DFT results

Calculations on NaAlSeS [I2₁2₁2₁] with DFT (r2SCAN) yield a volume of 24.2 Å3/atom.

Calculations on Sc₃NiIr₂ [P4/mmm] with DFT (r2SCAN) yield a volume of 16.3 Å3/atom.

With DFT (r2SCAN), we obtain for Ba6AgIn3 [P21/m] a volume of 40.2 Å3/atom.

Calculations on Rb2TlV2F7 [I4/mmm] with r2SCAN+U yield a volume of 16.2 Å3/atom.

With r2SCAN+U, we obtain for CuSc2(P2O7)2 [P21/c] a volume of 13.8 Å3/atom.

Calculations on Ba₄RhI₅ [C2/m] with r2SCAN+rVV10 yield a volume of 45.2 Å3/atom.

Calculations on Mn2HfSe6 [C2/m] with r2SCAN+rVV10 yield a volume of 22.6 Å3/atom.

Calculations on BaCo₆S₈ [R3̄] with DFT (r2SCAN) yield a volume of 16.9 Å3/atom.

Experimentally, LaPd5 (P6/mmm) has a volume of 17.97 Å³/atom (diffraction). Calculations on LaPd₅ [P6/mmm] with DFT (r2SCAN) yield a volume of 18.4 Å3/atom.

With DFT (r2SCAN), we obtain for RbReF8 [P4/nmm] a volume of 14.2 Å3/atom.

Calculations on Hf4Co [I4/m] with DFT (r2SCAN) yield a volume of 19.8 Å3/atom.

Calculations on WCr₂Ni₉ [P4/mmm] with DFT (r2SCAN) yield a volume of 11.3 Å3/atom.